## alamosite (lead(II) metasilicate)
vdW-DF-cx results
a-axis length: 11.185 angstrom
b: 7.030 angstrom
unit-cell parameter c: 12.960 angstrom
unit-cell angle β: 119.45 deg
measured: a = 11.195, b = 7.037 Å (single crystal, single-crystal X-ray diffraction, on the paper's own axes)

## full-Heusler SnNbNi2
RPBE results
a-axis length: 6.246 angstrom
measured: a = 6.16 Å (experimental value quoted from Boff 1996)

## tetragonal spinel lithium zinc niobate
r2SCAN+rVV10 results
a-axis length: 6.056 angstrom
unit-cell parameter c: 8.318 angstrom
measured: a = 6.079, c = 8.401 Å (spinel-type, tetragonal, powder)

## tetragonal EuLi2GeS4 (space group I-42m)
B3LYP results
a-axis length: 6.561 angstrom
unit-cell parameter c: 8.091 angstrom
measured: a = 6.545, c = 7.696 Å (tetragonal, 173 K)